DFT results

Cs5TlSc2(BO3)4 (space group P-1), (001) surface by DFT-r2SCAN -> ionization energy 4.82 eV
trigonal yttrium oxytelluride (space group P-3m1, no. 164) by DFT-r2SCAN -> density 5.89 g/cm³, energy above competing phases 88 meV/atom, cohesive energy 6.41 eV/atom
orthorhombic Mn23SbO48 (space group Cmmm, no. 65) by r²SCAN+U -> bulk modulus 239 GPa
hexagonal scandium monosulphide (space group P63/mmc, no. 194) by DFT-r2SCAN -> energy of formation -2.10 eV/atom; vs measured: ScS (Fm-3m): formation enthalpy -413 kJ/mol (powder, 298 K, mass-loss Knudsen effusion)
tetragonal ZnBeS2 (space group P-4m2, no. 115), temperature: 300, grain: 20 by DFT-r2SCAN -> lattice thermal conductivity in its best direction at 300 K by the Boltzmann equation in r2SCAN 31.08 W/(m K), mean lattice thermal conductivity with one isotope of each element at 300 K by the Boltzmann equation in r2SCAN 30.29 W/(m K), share of the heat-carrying phonons' scattering that is by four-phonon collisions at 300 K by the Boltzmann equation in r2SCAN 7.1 %, free path beyond which half of the heat is carried at 300 K by the Boltzmann equation in r2SCAN 138.7 nm, lattice thermal conductivity along a at 300 K by the Boltzmann equation in r2SCAN 31.08 W/(m K), lattice thermal conductivity along b at 300 K by the Boltzmann equation in r2SCAN 31.08 W/(m K)
MgAl2S4 (space group Cmcm) by DFT-r2SCAN -> mean linear thermal expansion at 300 K in the full quasi-harmonic approximation by r2SCAN 7.4 10⁻⁶/K, share of the positive part of the expansion at 300 K that modes with a negative Grüneisen parameter cancel, by r2SCAN 10 %
orthorhombic Bi2ZrO4F2 (space group Aea2, no. 41) by HSE06, with r²SCAN's spin-orbit correction -> calculated band gap in the photodiode 3.78 eV
triclinic Sc10O6Se9 (space group P-1, no. 2) by r²SCAN+rVV10 -> volume 17.8 Å³/atom
orthorhombic NaBaBr3 (space group Cmcm, no. 63) by DFT-r2SCAN -> lattice thermal conductivity in its best direction at 300 K by the Boltzmann equation in r2SCAN 0.77 W/(m K)
cubic Ta5Co24 (space group I-43m, no. 217) by DFT-r2SCAN -> volume 11.8 Å³/atom
tetragonal Be2PoTe (space group I-42d, no. 122) by DFT-HSE06 -> calculated band gap 2.34 eV
orthorhombic Ta3Ru2 (space group Cmmm, no. 65) by DFT-r2SCAN -> bulk modulus 254 GPa
tetragonal BaMgSnBi (space group I4/mmm, no. 139) by r²SCAN+rVV10 -> energy of formation -0.66 eV/atom
hexagonal BaAlGe (space group P63/mmc, no. 194), spin-orbit: if heavy by isotropic Eliashberg theory in r²SCAN -> superconducting temperature by isotropic Eliashberg theory 7.8 K; vs measured: BaAlGe (P-6m2): superconducting temperature 6.3 K (by magnetic susceptibility, on a pressed powder)
tetragonal osmium(IV) oxide (space group P42/mnm, no. 136) by DFT-r2SCAN -> bulk modulus 311 GPa
tetragonal Bi4O4SeCl2 (space group I4/mmm, no. 139) by DFT-HSE06 -> calculated band gap 1.50 eV
CaCo3Ti4O12 (space group R3) by r²SCAN+U, with HSE06's ε∞ -> static permittivity 78.4
monoclinic Sc2WO6 (space group P2/c, no. 13) by r²SCANh -> calculated least direct gap 3.82 eV, density 6.08 g/cm³
tetragonal FeSnSb (space group P4/mbm, no. 127) by DFT-r2SCAN -> volume 20.1 Å³/atom
tetragonal Ag2CdSiS4 (space group I-42m, no. 121) by DFT-r2SCAN -> energy of formation -0.56 eV/atom
orthorhombic NaGa3(N3)N3 (space group Pmn21, no. 31) by HSE06, on the structure from r²SCAN -> electronic permittivity in HSE06 4.09
rhombohedral Zn3BeSi2O8 (space group R3, no. 146) by r²SCAN, quasi-harmonic to first order -> thermal expansion along c at 300 K by r2SCAN 2.5 10⁻⁶/K
Be2SiC2 (space group P-4m2) by r²SCAN+rVV10 -> energy of formation -0.07 eV/atom
tetragonal Rb2ZrAs2 (space group P42/mcm, no. 132) by r²SCAN+rVV10 -> net moment 0.00 μB/atom